Ta2O5 (Cmmm) by LDA => ΔH_f -3.14 eV atom⁻¹; vs expt.: Ta2O5 (phase not stated): formation enthalpy -2020 kJ/mol
HfZrO4 (Pmmn) by PBE (remark: doubtful: it includes the strain energy of another functional's geometry) => ΔH_f -3.38 eV atom⁻¹
Ti₄TaNb₂Al₉ (Pmmm), under biaxial strain of +1% in the (010) plane by LDA => V/N 15.8 A^3/atom
Mg₂ZnCl₆ (C2/m), +2% biaxial (100) strain at constant perpendicular cell length by PBE+D3(BJ) => ⟨d_NN⟩ 2.489 Å, shortest center-to-vertex distance in the Mg coordination polyhedron 2.499 Å, maximum first-shell Mg–neighbour separation r_max 2.518 Å
Nb₆InSn (Pm3̄) by PBEsol => average DOS within approximately ±0.2 eV of the Fermi level 1.473 states/eV per atom
Rb2KScF6 (I4/m) by PBEsol => V/N 18.0 A^3/atom; vs expt.: volume 18.27 Å³/atom (240 K, diffraction)
WMoO6 (P4/mmm) by SevenNet-0 (machine-learned potential) => V/N 14.3 A^3/atom
epsilon-InSe, under biaxial strain of -2.4% in the (0001) plane by PBE+D3(BJ) => softest optical mode frequency at q = 0 (negative if unstable) 16.76 cm⁻¹
delafossite CuInO2 (R-3m), +2.25% biaxial strain in the (11-20) plane by PBEsol => elastic strain energy 11.30 meV per atom, avg. in-plane stress (+ = tension) 5.813 GPa
Sr₂HfPbO₆ (P4/mmm) by PBEsol => V/N 14.4 A^3/atom
Ga₂S₂Se (P3̄m1) by rev-vdW-DF2 => average DOS within approximately ±0.2 eV of the Fermi level 0.449 states/eV per atom
CoCuSn8 (C222), on the lattice of CoAuSn8 by PBEsol => average DOS within approximately ±0.2 eV of the Fermi level 0.383 states/eV per atom